First-principles data

Fe$_{3}$Y (space group #166); revPBE; net magnetic moment: 1.49 μB per atom [experiment: saturation moment per atom = 1.33 μB (2 K, SQUID magnetometry)]
perovskite EuMnO$_{3}$; RPBE; net magnetic moment: 0.59 μB per atom
MnNi (space group P4/mmm); PBEsol (remark: in its own antiferromagnetic order); net magnetic moment: 0.00 μB per atom
Pt (space group #225); PBE0; net magnetic moment: 0.53 μB per atom
tetragonal KO2 (space group I4/mmm); vdW-DF-cx; net magnetic moment: 0.33 μB per atom
GdPd3 (space group Pm-3m); revPBE (remark: in its own antiferromagnetic order); net magnetic moment: 0.00 μB per atom [experiment: saturation moment per atom = 1.75 μB (cubic AuCu3 type, 1.8 K, isothermal magnetisation)]
UB4 (space group P4/mbm); r2SCAN+D4 (remark: in its own antiferromagnetic order); net magnetic moment: 0.00 μB per atom
Br$_{2}$Ti (space group #164); PBE (remark: in its own antiferromagnetic order); net magnetic moment: 0.00 μB per atom
Rh$_{3}$Sc (space group #221); r2SCAN; net magnetic moment: 0.00 μB per atom
Cr$_{2}$N (space group #162); BEEF-vdW (remark: in its own antiferromagnetic order); net magnetic moment: 0.00 μB per atom
Al$_{2}$Gd (space group #227); optB86b-vdW; net magnetic moment: 2.45 μB per atom [experiment: saturation moment per atom = 2.32 μB (C15)]
Cu2CoSnS4 (space group I-42m); OFR2 (remark: in its own antiferromagnetic order); net magnetic moment: 0.00 μB per atom
Ba$_{3}$Gd$_{2}$P$_{4}$S$_{16}$ (space group #60); LDA (remark: in its own antiferromagnetic order); net magnetic moment: 0.00 μB per atom
Br$_{2}$CuO$_{2}$Sr$_{2}$ (space group #139); r2SCANh (remark: in its own antiferromagnetic order); net magnetic moment: 0.00 μB per atom
L12 LuPt3 (space group Pm-3m); r2SCAN+D4; net magnetic moment: 0.00 μB per atom
Ce1 Ru4 Sb12 (space group Im-3, #204); r2SCAN (remark: in its own antiferromagnetic order); net magnetic moment: 0.00 μB per atom